Calculated properties

Within r²SCAN, SrPdCu4 in P-6m2 is found to have a volume of 16.2 Å³/atom.
Within r²SCAN, TiTa2V3C3 in P3m1 is found to have a density of states within about 0.2 eV of the Fermi level of 0.537 states/eV per atom.
TaHf2Mo3Al2 in C2 was studied in HSE, where its volume equals 17.1 Å³/atom.
Sr2BN2I in R-3m was studied in PET-OMat-S (machine-learned potential), where its elastic constant C44 equals 8.89 GPa, its Poisson's ratio (Hill average) equals 0.329, its longitudinal speed of sound in a polycrystal equals 3.993 km/s, its transverse speed of sound in a polycrystal equals 2.015 km/s and its elastic Debye temperature equals 233.6 K.
Zr6SeS3 in Amm2 was studied in r²SCAN+D3(BJ), where its mean distance from S to its 5 nearest neighbours equals 2.641 Å.
Within WC, Hf3N4 in R-3m is found to have an energy of formation of -1.98 eV/atom.
ScPt7 in Fm-3m was studied in MACE-MPA-0 (machine-learned potential) (remark: without LO-TO splitting), where its top optical phonon equals 195 cm-1.
Within LAK, HfIr2Ga in I4/mmm is found to have a theoretical band gap of 0.00 eV.
Within r²SCAN, Ba2Zn3Ag in R-3m is found to have a resistivity times mean free path, ρλ (along c) of 15.64 10⁻¹⁶ Ω m².
ordered Ba0.5Ca0.5N6 in Pm was studied in SCAN+rVV10, where its mean electron mass equals 1.73 m_e.
CrSb2 in I4/mcm was studied in MACE-MPA-0 (machine-learned potential), where its volume equals 21.0 Å³/atom. In experiments on CrSb2 (Pnnm), the volume is 22.59 Å³/atom (diffraction).
Within HSE, Ge3Si2C3 in Fmm2 is found to have an energy of formation of 0.33 eV/atom.